As measured, SbO2 (Pna21) has a formation enthalpy of -907.5 kJ/mol for Sb2O4 (cervantite, 298.15 K). orthorhombic antimony tetroxide (#33) was studied in hybrid DFT (HSE06), where its formation enthalpy equals -1.33 eV atom⁻¹.
Within DFT-PBE, orthorhombic BaHgS2 (#26) is found to have a formation enthalpy of -1.19 eV atom⁻¹.
Nb3Br8 (R-3m) was studied in hybrid DFT (HSE06), where its formation enthalpy equals -1.11 eV atom⁻¹.
Experiment gives BaI2 (Pnma) a formation enthalpy of -610 kJ/mol (orthorhombic). PbCl2-type barium iodide was studied in optB88-vdW, where its formation enthalpy equals -1.92 eV atom⁻¹.
In the lab, PbMoO4 (I41/a) shows a formation enthalpy of -1.817 eV/atom (wulfenite, 298.15 K). scheelite-type lead molybdate was studied in r2SCAN0, where its formation enthalpy equals -1.89 eV atom⁻¹.
Within revPBE+D3, CeSi (Pnma) is found to have a formation enthalpy of -0.66 eV atom⁻¹.
Within SCAN, clinopyroxene LiCrGe2O6 (#14) is found to have a formation enthalpy of -2.07 eV atom⁻¹.
In the lab, LaAlO3 (R-3c) shows a formation enthalpy of -1801.6 kJ/mol (perovskite, 298 K). rhombohedral lanthanum aluminate was studied in HSE06+D3, where its formation enthalpy equals -3.58 eV atom⁻¹.
In experiments on CeIn3 (Pm-3m), the formation enthalpy is -47.88 kcal/mol (AuCu3 type, 298 K, DTA). Within DFT-PBE, CeIn3 (Pm-3m) is found to have a formation enthalpy of -0.42 eV atom⁻¹.
monoclinic Gd(NO3)(OH)2 (#4) was studied in BLYP, where its formation enthalpy equals -1.45 eV atom⁻¹.
Measurements on Na2MoO4 (Fd-3m) find a formation enthalpy of -364 kcal/mol (298 K). Within r2SCAN0, spinel sodium molybdate is found to have a formation enthalpy of -2.19 eV atom⁻¹.
Experiment gives TiFe (Pm-3m) a formation enthalpy of -45 kJ/mol (298 K, solution calorimetry in liquid Al). TiFe (Pm-3m) was studied in OFR2, where its formation enthalpy equals -0.42 eV atom⁻¹.
In the lab, Mg10Si3O14(OH)4 (superhydrous B, Pnnm) shows a formation enthalpy of -9328 kJ/mol (298 K, drop-solution calorimetry). orthorhombic Mg10Si3O14(OH)4 (#34) was studied in hybrid DFT (HSE06), where its formation enthalpy equals -2.57 eV atom⁻¹.
As measured, MnWO4 (P2/c) has a formation enthalpy of -312 kcal/mol (huebnerite, 298 K). Within r2SCANh, monoclinic manganese tungstate (#13) is found to have a formation enthalpy of -2.32 eV atom⁻¹.
Within HSE06+D3, triclinic NaYbP2S6 (#2) is found to have a formation enthalpy of -1.01 eV atom⁻¹.
Within r2SCAN+D3, A15 V3Ga (Pm-3n) is found to have a formation enthalpy of -0.25 eV atom⁻¹.